Calculations on WMoSe2Te2 (P-6m2) with PBEsol+D3(BJ) yield an average electron effective mass of 0.69 mₑ.
Calculations on Al2PAs (Ima2, #46) with RPBE yield an average electron effective mass of 0.32 mₑ.
Calculations on Na3PO4 (I-42m) with r2SCAN yield an average electron effective mass of 0.51 mₑ.
Calculations on β-quartz germanium dioxide with PBE+D3 yield an average electron effective mass of 0.38 mₑ.
With r2SCAN, we obtain for TaSbO5 (I4mm) (at 2.5 GPa) (remark: doubtful) an average electron effective mass of 1.22 mₑ.
With PBE, we obtain for lithium tantalum niobium oxide (Li2TaNbO6) (R3, #146) ((0001) biaxial strain, ε = +1.5%) (remark: doubtful) an average electron effective mass of 2.95 mₑ.
With PBEsol, we obtain for barium tin titanium oxide (Ba2SnTiO6) (Amm2, #38) (uniaxial strain ε = +1.5% along [001]) an average electron effective mass of 0.45 mₑ.
Calculations on NaYGe2O6 (P4/mmm, #123) (under an applied pressure of 16 GPa) with PBEsol yield an average electron effective mass of 0.27 mₑ.
Calculations on lithium orthotitanate (Cmcm, #63) (shear strain of +4.5% between the [001] and [010] directions) with PBEsol (remark: doubtful) yield an average electron effective mass of 3.78 mₑ.
With PBEsol, we obtain for SnSiO4 (Pc) (+2% uniaxial strain along [010]) an average electron effective mass of 0.59 mₑ.
Calculations on magnesium phosphide (P-3m1, #164) with LDA yield an average electron effective mass of 0.33 mₑ.
Calculations on Sc2InAl2N5 (Immm) (+3% uniaxial strain along [100]) with PBEsol yield an average electron effective mass of 0.66 mₑ.
Calculations on magnesium zinc cadmium oxide (Mg2ZnCdO4) (P-4m2, #115) (+2% [110] uniaxial strain, lateral dimensions fixed) with PBE+D3 yield an average electron effective mass of 0.24 mₑ.
With PBEsol, we obtain for lanthanum lutetium oxide (C2/m, #12) (uniaxial strain ε = +2% along [100]) an average electron effective mass of 1.18 mₑ.
Calculations on gallium aluminum arsenide (GaAlAs2) (P3m1, #156) (ε_biax = +3.6% in the (0001) plane, all other strains zero) with PBE yield an average electron effective mass of 0.03 mₑ.
With PBE, we obtain for paraelectric lithium niobate (under an applied pressure of 8 GPa) an average electron effective mass of 0.60 mₑ.
Calculations on BiAl3O6 (Cm) with LDA yield an average electron effective mass of 1.21 mₑ.
With PBE+D3(BJ), we obtain for W2S3Se (P3m1) an average electron effective mass of 0.49 mₑ.
Calculations on a 2D sheet of gallium selenide with PBEsol yield an average electron effective mass of 0.15 mₑ.
With AM05, we obtain for yttrium scandium gallium nitride (YScGaN3) (Imm2, #44) (fixed YScAlN3 cell) an average electron effective mass of 0.33 mₑ.
Calculations on defect chalcopyrite cadmium gallium selenide (I-4, #82) ((001) biaxial strain, ε = +1.5%) with PBEsol yield an average electron effective mass of 0.13 mₑ. Measurements on unstrained CdGa2Se4 (I-4) find an electron mass of 0.14 m_e (single crystal, 13 K, analysis of measured exciton spectra).
With r²SCAN+D3(BJ), we obtain for WMo3S4Se4 (P3m1, #156) an average electron effective mass of 0.59 mₑ.
Calculations on scandium gallium aluminum oxide (Sc2GaAlO6) (P-6m2, #187) (under an applied pressure of 8 GPa) with PBE yield an average electron effective mass of 0.60 mₑ.
With PBE, we obtain for gallium aluminum nitride (Ga2AlN3) (Cm, #8) (+3% [100] uniaxial strain, lateral dimensions fixed) an average electron effective mass of 0.19 mₑ.